Simulation summary

compound, space group, case, theory, remark, result, observed
ordered W0.5Mo0.5N, "Amm2, orthorhombic", -, PET-OMAD-S (machine-learned potential), -, formation energy -0.43 eV per atom, -
4H-CdI2, -, -, GW (G₀W₀@PBEsol), -, theoretical smallest direct gap 3.428 eV, "smallest direct gap = 3.8 eV (at an unstated temperature, by optical reflectivity, on a single crystal)"
ordered Ba0.5Sr0.5TiO3, "P4/mmm, tetragonal", -1.5% [001] uniaxial strain, rigid-ion Morse (force field), -, "energy relative to the unstrained cell 1.381 meV/atom; uniaxial stress, positive in tension -2.387 GPa", -
AlTaC2, P3m1, on the lattice of AlVC2, DFT (PBEsol), -, mean distance to the nearest neighbour 1.974 Å; mean distance from the Ta site to its first shell of neighbours 2.025 Å, -
HgPbBi2, "P3m1, trigonal", -, r2SCAN meta-GGA, -, theoretical band gap 0.00 eV, -
cubic SrTiO3, -, constrained to the BaTiO3 lattice, AM05, -, electron effective mass 0.56 electron masses, "SrTiO3 (Pm-3m): electron mass = 1.5 mₑ (a cyclotron mass, at a low temperature, by quantum oscillations, on electron-doped single crystals)"
zinc-blende GaN, F-43m, -, GW (G₀W₀@PBE), -, theoretical band gap 2.31 eV, "band gap = 3.23 eV (zincblende, direct, modulated photoreflectance)"
Au3AsS3, "R3c, rhombohedral", -, r2SCAN meta-GGA, -, theoretical band gap 1.46 eV, -
PdAl2, "Fm-3m, cubic", -, PET-OMAD-S (machine-learned potential), -, volume 17.0 Å³ per atom, -
CuMnO2, "P-1, triclinic", constrained to the NaMnO2 lattice, DFT (PBEsol), -, density of states within about 0.4 eV of the Fermi level 0.298 states/eV per atom, -
ordered Cd0.2Hg0.8Se, "R3m, rhombohedral", -, DFT (PBEsol), -, density 7.535 g/cm³; mean distance to the nearest neighbour 2.655 Å; lattice constant a 4.340 Å; lattice constant c 53.09 Å; mean distance from the Se site to its 4 nearest neighbours 2.656 Å, -
CoAsP, "P21, monoclinic", "biaxial ε∥ = -2.4%, (001) plane", DFT (PBEsol), -, theoretical smallest direct gap 0.472 eV, -
KMgP, "P4/nmm, tetragonal", -, DFT (PBEsol), -, electron effective mass 0.20 electron masses, -
ordered TiSi0.875Ge0.125, "Fmmm, orthorhombic", -, DFT (PBEsol), -, lattice constant a 7.235 Å; lattice constant b 8.340 Å; lattice constant c 15.16 Å; density 4.734 g/cm³; mean distance to the nearest neighbour 2.612 Å, -
C54 TiSi2, -, -1.2% [010] uniaxial strain, PET-MAD-S 1.6 (machine-learned potential), -, volume 13.7 Å³ per atom, unstrained TiSi2 (Fddd): volume = 14.14 Å³/atom (diffraction)
TiTaN2, "P4/mmm, tetragonal", -, DFT (PBE), doubtful, mean Fermi velocity 7.785 10⁵ m/s, -